DFT results

formula & symmetry & case & lab value & functional & remark & result \\
\hline
Sn$_3$Si$_7$ & R3m & (0001) biaxial strain, ε = -2% & - & GGA-PBEsol & doubtful & density of states within about 0.2 eV of the Fermi energy 0.099 states/eV per atom \\
NbSe2 & - & sheet, +1% biaxial strain in its plane & - & GGA-PBE & - & density of states within about 0.2 eV of the Fermi energy 0.930 states/eV per atom; strain energy per atom 2.495 meV/atom; average in-plane stress (tensile positive) 1.156 N/m \\
Pd$_5$CoGe$_3$ & Amm2 & - & - & BLYP & - & density of states within about 0.2 eV of the Fermi energy 0.476 states/eV per atom \\
InS (indium monosulfide) & Fm$\bar{3}$m & - & - & DFT-LDA & - & density of states within about 0.2 eV of the Fermi energy 0.474 states/eV per atom \\
L12 Ni$_3$Fe & Pm$\bar{3}$m & (001) biaxial strain, ε = +1.2% & unstrained Ni3Fe (Cu3Au type, Pm-3m): ordered moment 2.97 μB (for Fe, ordered, neutron diffraction) & AM05 & - & density of states within about 0.2 eV of the Fermi energy 0.733 states/eV per atom; avg. Fermi velocity v$_F$ 3.251 10⁵ m/s; spin polarization near the Fermi level -58.87 %; maximum site-projected spin moment 2.770 μ_B \\
FePd & R-3m & -2% biaxial strain in the (10-10) plane & unstrained FePd (CuAuI type, P4/mmm): ordered moment 2.85 μB (for Fe) & GGA-PBE & - & density of states within about 0.2 eV of the Fermi energy 0.946 states/eV per atom; avg. Fermi velocity v$_F$ 3.627 10⁵ m/s; spin polarization near the Fermi level -71.42 %; maximum site-projected spin moment 2.990 μ_B; strain energy per atom 10.07 meV/atom; average in-plane normal stress (+ tensile, − compressive) -5.827 GPa \\
PdInSn & Amm2 & on the lattice of CuInSn & - & GGA-PBE & doubtful & density of states within about 0.2 eV of the Fermi energy 0.493 states/eV per atom \\
RuCoNiSi6 & Imm2 & at 8 GPa & - & GGA-PBE & - & density of states within about 0.2 eV of the Fermi energy 0.319 states/eV per atom \\
Sr2CoWO6 & Fm-3m & - & Sr2CoWO6 (P21/c): ordered moment 2.35 μB (powder, for Co, 4 K, neutron diffraction) & GGA-PBE & - & density of states within about 0.2 eV of the Fermi energy 0.436 states/eV per atom; spin polarization near the Fermi level -97.90 %; maximum site-projected spin moment 2.621 μ_B \\
γ-TiAl & P4/mmm & - & TiAl (γ, P4/mmm): shear modulus 70.1 GPa, Young's modulus 170 GPa (approximate value) & DFT-LDA & - & density of states within about 0.2 eV of the Fermi energy 0.877 states/eV per atom; avg. Fermi velocity v$_F$ 3.794 10⁵ m/s; Voigt–Reuss–Hill shear modulus 72.68 GPa; E$_{VRH}$ 183.3 GPa; C$_{11}$ 212.3 GPa; C$_{12}$ 73.29 GPa \\
Fe$_4$Co$_3$Ni & Cmmm & (001) biaxial strain, ε = -1.5% & - & GGA-PBEsol & - & density of states within about 0.2 eV of the Fermi energy 1.022 states/eV per atom; spin polarization near the Fermi level -71.35 %; maximum site-projected spin moment 2.657 μ_B \\
WAs$_2$ (tungsten diarsenide) & I4/mmm & - & - & r²SCAN+D3(BJ) & - & density of states within about 0.2 eV of the Fermi energy 0.679 states/eV per atom; avg. Fermi velocity v$_F$ 5.292 10⁵ m/s \\
Cr$_2$Fe$_2$C & P4/mmm & - & - & r2SCAN meta-GGA & doubtful & density of states within about 0.2 eV of the Fermi energy 0.824 states/eV per atom \\
Co$_6$TiMgC$_2$ & P4/mmm & +1% [100] uniaxial strain & - & r2SCAN meta-GGA & doubtful: the average over energy may be far from the value at the Fermi level itself, and can even change the other way & density of states within about 0.2 eV of the Fermi energy 0.434 states/eV per atom \\
Ni (nickel) & Fm$\bar{3}$m & (111)-plane biaxial strain: -1.5%, cell clamped out of plane & unstrained Ni (Fm-3m): ordered moment 0.62 μB (for Ni, neutron scattering) & GGA-PBE & - & density of states within about 0.2 eV of the Fermi energy 1.532 states/eV per atom; avg. Fermi velocity v$_F$ 3.010 10⁵ m/s; spin polarization near the Fermi level -78.46 %; maximum site-projected spin moment 0.657 μ_B; strain energy per atom 7.293 meV/atom; average in-plane normal stress (+ tensile, − compressive) -7.803 GPa \\
GeMoCSn & R3m & - & - & rev-vdW-DF2 & - & density of states within about 0.2 eV of the Fermi energy 0.891 states/eV per atom; avg. Fermi velocity v$_F$ 3.811 10⁵ m/s \\